DFT results

Compound & Symmetry & Case & Method & Remark & Result & measured \\
\hline
trigonal O$_{4}$SiSn & P321 & - & r2SCAN & - & lattice constant a 5.299 Å; lattice constant c 9.584 Å; density 3.004 g/cm³; mean distance to the nearest neighbour 1.743 Å & - \\
trigonal Al$_{3}$Ga$_{2}$N$_{6}$Sc & P3m1 & - & PBEsol & - & density 4.249 g/cm³; mean distance to the nearest neighbour 1.926 Å; lattice constant a 3.172 Å; lattice constant c 15.67 Å; mean distance from the Ga site to its 4 nearest neighbours 1.945 Å & - \\
tetragonal GaN$_{5}$O$_{14}$ & I-4 & (001) biaxial strain, ε = +4.5% & r2SCAN+D3(BJ) & - & lattice constant a 9.601 Å; lattice constant c 5.553 Å; density 2.360 g/cm³; mean distance to the nearest neighbour 1.267 Å; shortest distance from Ga to its first shell of neighbours 1.877 Å; longest distance from Ga to its first shell of neighbours 1.877 Å & unstrained GaN5O14 (I-4): a = 9.277, c = 6.115 Å (single crystal, 298 K, single-crystal X-ray diffraction) \\
rock-salt TiN & Fm-3m & - & LDA & - & density of states within about 0.2 eV of the Fermi level 0.386 states/eV per atom; mean Fermi velocity 7.556 10⁵ m/s; shear modulus (Hill average) 212.0 GPa; Young's modulus (Hill average) 522.6 GPa; elastic constant C11 691.4 GPa; elastic constant C12 142.7 GPa & shear modulus 210 GPa (polycrystal, 298 K), Young's modulus 350 GPa, C11 625 GPa (cubic), C12 171 GPa (cubic) \\
CsCl-type AlRh & - & - & PBEsol & doubtful & density of states within about 0.2 eV of the Fermi level 0.276 states/eV per atom; mean Fermi velocity 5.634 10⁵ m/s & - \\
hexagonal Ga$_{2}$SSe & P-6m2 & - & PBE+D3(BJ) & - & volume 23 Å³ per atom & - \\
rhombohedral AgCl$_{2}$Li & R3m & - & optB88-vdW & - & energy of formation -1.3 eV per atom & - \\
monoclinic HgSeTe$_{7}$Zn$_{7}$ & Pm & - & Stillinger-Weber (force field) & - & shear modulus (Hill average) 21.84 GPa; Young's modulus (Hill average) 58.11 GPa; Poisson's ratio (Hill average) 0.331; longitudinal speed of sound in a polycrystal 3.794 km/s; transverse speed of sound in a polycrystal 1.908 km/s; elastic Debye temperature 209.3 K & - \\
AgHgI$_{2}$ & - & two-dimensional crystal & PBE+D3(BJ) & - & work function 5.1 eV & - \\
Na3As-type Na$_{3}$P & - & - & PBEsol & - & density 1.798 g/cm³; mean distance to the nearest neighbour 2.869 Å; lattice constant a 4.928 Å; lattice constant c 8.777 Å; mean distance from the P site to its 11 nearest neighbours 3.055 Å & density 1.74 g/cm³ (Na3As type, 298 K), a = 4.98, c = 8.8 Å (Na3As type) \\
CuIn4AuSn4 & C2 & - & PBEsol & - & volume 24 Å³ per atom & - \\
erbium niobate & I-4m2 & +3% biaxial strain in the (001) plane & PBEsol & - & spin polarisation near the Fermi level -100 %; largest spin moment on one atom 2.854 μB; mean in-plane stress, positive in tension 7.631 GPa & - \\
tetragonal Al$_{2}$MoTi & P4/mmm & - & r2SCAN+rVV10 & doubtful & mean Fermi velocity 3.368 10⁵ m/s & - \\
orthorhombic FeMnNi$_{2}$ & Pmmm & (001) biaxial strain, ε = +2% & PBE & - & net moment 0.0 μB per atom & - \\
orthorhombic O$_{4}$RuTa & Cmmm & - & PBEsol & - & energy of formation -2.0 eV per atom & - \\
Ga$_{3}$NP$_{2}$ & - & two-dimensional crystal & PBEsol & - & ionization potential 4.9 eV & - \\
cubic GaSb & Pm-3m & cell parameters taken from InSb & r2SCAN & - & density of states within about 0.2 eV of the Fermi level 0.569 states/eV per atom & - \\
tetragonal perovskite BaO$_{3}$Ti & - & uniaxially strained by +1.2% along [001] & PBE & without LO-TO splitting & top optical phonon 588 cm⁻¹ & unstrained BaO3Ti (P4mm): highest zone-centre phonon 519 cm⁻¹ (polycrystal, Raman) \\
trigonal S$_{7}$TeW$_{4}$ & P3m1 & uniaxially strained by +1.5% along [11-20] & GFN1-xTB (tight binding) & - & volume 17 Å³ per atom & - \\
tetragonal Al$_{8}$Cu$_{4}$Y & I4/mmm & uniaxially strained by -3% along [110] & PBE & - & density of states within about 0.4 eV of the Fermi level 0.279 states/eV per atom; energy relative to the unstrained cell 7.611 meV/atom; uniaxial stress, positive in tension -5.380 GPa & - \\
hexagonal GeSn & P6$_{3}$mc & uniaxially strained by -1.6% along [11-20] & PET-OMat-S (machine-learned potential) & without LO-TO splitting & top optical phonon 222 cm⁻¹ & - \\
monoclinic GeSi & Cm & - & PET-OMAD-S (machine-learned potential) & - & volume 21 Å³ per atom & - \\
rhombohedral Ba$_{2}$BiO$_{6}$Ta & - & [0001] axis strained by +2%, remaining dimensions unchanged & PBE0@PBE & - & calculated band gap 4.5 eV & Ba2BiO6Ta (R-3): band gap 3.2 eV (film, 40 nm, optical absorption) \\
tetragonal Ge$_{2}$PbSi & P-4m2 & - & PBE & - & lowest optical phonon at the zone centre (negative if imaginary) 51.53 cm⁻¹ & - \\
1T-Se$_{2}$Ti & P-3m1 & - & LDA & - & density of states within about 0.2 eV of the Fermi level 0.322 states/eV per atom; mean Fermi velocity 4.535 10⁵ m/s & - \\
orthorhombic I$_{2}$SSb$_{2}$Se & Pmn2$_{1}$ & uniaxially strained by -2.4% along [010] & PBE+D3(BJ) & - & hole mass (harmonic mean over directions) 0.959 m_e; energy relative to the unstrained cell 1.666 meV/atom; uniaxial stress, positive in tension -0.736 GPa & - \\
trigonal Hg$_{2}$SSe & P3m1 & (0001) biaxial strain, ε = -1.5% & PBE & - & energy relative to the unstrained cell 3.594 meV/atom; mean in-plane stress, positive in tension -1.205 GPa & - \\
tetragonal Co$_{4}$FePt$_{3}$ & I4/mmm & (001) plane strained biaxially by +3%, remaining dimensions unchanged & EAM (force field) & - & energy relative to the unstrained cell 28.95 meV/atom; mean in-plane stress, positive in tension 11.99 GPa & - \\
trigonal As$_{2}$C$_{2}$HfTa$_{3}$ & P3m1 & - & MACE-MPA-0 (machine-learned potential) & - & volume 15 Å³ per atom & - \\
tetragonal NbO$_{8}$Sc$_{2}$Ta & I-4 & - & PBEsol & - & volume 11 Å³ per atom & - \\
tetragonal O$_{2}$Sn & P4$_{2}$/nmc & - & LDA & doubtful: it includes the strain energy of another functional's geometry & energy of formation -1.8 eV per atom & O2Sn (rutile, P42/mnm): formation enthalpy -138.8 kcal/mol \\
wurtzite SZn & P6$_{3}$mc & from an initial WZ structure & rev-vdW-DF2 & doubtful: it includes the strain energy of another functional's geometry & energy relative to the P63mc (form 1) structure 3.20 meV/atom & - \\